Computed values

GGA-PBEsol predicts that AlCo2Ti (P4/mmm, No. 123) has a N(E) within ~0.2 eV of E_F of 0.609 states/eV per atom, an average v_F of 2.778 10⁵ m/s, a near-E_F spin polarization of 32.19 % and a max. atomic spin moment m_s of 0.561 μ_B. Experiment gives AlCo2Ti (Fm-3m) an ordered moment of 0.35 μB (for Co). GGA-PBE predicts that Ni4N (Pm-3m) has a N(E) within ~0.2 eV of E_F of 1.593 states/eV per atom, a near-E_F spin polarization of -49.02 % and a max. atomic spin moment m_s of 0.671 μ_B. vdW-DF-cx predicts that TaRuIrCo (Pmmm) (+3.6% uniaxial strain along [010]) has a N(E) within ~0.2 eV of E_F of 0.903 states/eV per atom and an average v_F of 3.731 10⁵ m/s. GGA-PBEsol gives BRe3 (Cmcm, No. 63) (-0.5% biaxial strain parallel to (001)) a N(E) within ~0.2 eV of E_F of 0.564 states/eV per atom, a strain energy of 1.131 meV atom⁻¹ and an average of the two in-plane principal stresses (tension taken as positive) of -2.983 GPa. GGA-PBEsol predicts that GdScTe2 (R-3m, No. 166) (uniaxial strain ∥ [1-100]: -1.6%) (remark: doubtful) has a N(E) within ~0.2 eV of E_F of 1.017 states/eV per atom and a near-E_F spin polarization of -45.42 %. GGA-PBEsol gives O4TaW (Cmmm, No. 65) (+2% biaxial strain parallel to (001)) a N(E) within ~0.2 eV of E_F of 0.432 states/eV per atom. GGA-PBEsol gives CoCu (P-6m2) (-0.8% uniaxial strain along [11-20]) a N(E) within ~0.2 eV of E_F of 1.029 states/eV per atom, an average v_F of 3.147 10⁵ m/s, a near-E_F spin polarization of -67.84 %, a max. atomic spin moment m_s of 1.689 μ_B and a strain energy of 0.688 meV atom⁻¹. LDA gives PtPdSi (Amm2) (+1.6% biaxial strain in the (001) plane, other dimensions held) a N(E) within ~0.2 eV of E_F of 0.226 states/eV per atom. r²SCAN gives ordered Ga0.5Al0.5Sb (Cm, No. 8) ([100], [010] shear strain component = +3.38%) a N(E) within ~0.2 eV of E_F of 0.366 states/eV per atom, an average v_F of 9.619 10⁵ m/s, a strain energy of 4.592 meV atom⁻¹ and a τ_shear of 1.769 GPa. LDA predicts that Cd5Se2Te3 (C2/m) (remark: doubtful) has a N(E) within ~0.2 eV of E_F of 0.366 states/eV per atom. AM05+SOC gives fluorite-type AuGa2 a N(E) within ~0.2 eV of E_F of 0.314 states/eV per atom and an average v_F of 10.66 10⁵ m/s. LDA (VWN) predicts that VPtTe4 (P2/m) has a N(E) within ~0.2 eV of E_F of 0.652 states/eV per atom, a near-E_F spin polarization of 47.80 % and a max. atomic spin moment m_s of 1.477 μ_B. r²SCAN gives In2NSb (P3m1, No. 156) (remark: doubtful) a N(E) within ~0.2 eV of E_F of 0.232 states/eV per atom and an average v_F of 8.845 10⁵ m/s. rev-vdW-DF2 predicts that C3HfNZr3 (R3m, No. 160) (+0.8% biaxial strain parallel to (0001)) has a N(E) within ~0.2 eV of E_F of 0.162 states/eV per atom. GGA-PBE gives BSi2V (R3m, No. 160) (under 4 GPa) a N(E) within ~0.2 eV of E_F of 0.445 states/eV per atom and an average v_F of 4.665 10⁵ m/s. LDA+SOC gives LiAuTaCl6 (R3) a N(E) within ~0.2 eV of E_F of 0.617 states/eV per atom. PBE+D3(BJ) predicts that CuC2N2Se2 (P-1) (on the lattice of CuC2N2S2) has a N(E) within ~0.2 eV of E_F of 0.289 states/eV per atom, a near-E_F spin polarization of -25.53 % and a max. atomic spin moment m_s of 0.375 μ_B. GGA-PBE predicts that ζ′-Au5Sn (uniaxial strain ∥ [11-20]: +2%) has a N(E) within ~0.2 eV of E_F of 0.291 states/eV per atom, a strain energy of 1.014 meV atom⁻¹ and a uniaxial stress σ (positive in tension) of 0.985 GPa. GGA-PBE gives Ba2O6TaZr (P4/mmm, No. 123) (uniaxial strain ∥ [100]: -1%) a N(E) within ~0.2 eV of E_F of 0.198 states/eV per atom, a strain energy of 1.357 meV atom⁻¹ and a uniaxial stress σ (positive in tension) of -2.889 GPa. GGA-PBE gives Ti2NbCu3 (P3m1) (at 15 GPa) a N(E) within ~0.2 eV of E_F of 0.962 states/eV per atom. optB88-vdW predicts that MoReTe4 (P-6m2) (at 2 GPa) has a N(E) within ~0.2 eV of E_F of 0.661 states/eV per atom. revTPSS gives Fe2HfO6Pb (R32, No. 155) a N(E) within ~0.2 eV of E_F of 0.461 states/eV per atom, a near-E_F spin polarization of -71.96 % and a max. atomic spin moment m_s of 2.670 μ_B. rev-vdW-DF2 gives NiO2Zn (R-3m, No. 166) (same cell size and shape as SnZnO2) a N(E) within ~0.2 eV of E_F of 0.497 states/eV per atom, a near-E_F spin polarization of -74.49 % and a max. atomic spin moment m_s of 1.461 μ_B. rev-vdW-DF2 predicts that GeInSbTe4 (R3m) (remark: doubtful) has a N(E) within ~0.2 eV of E_F of 0.636 states/eV per atom.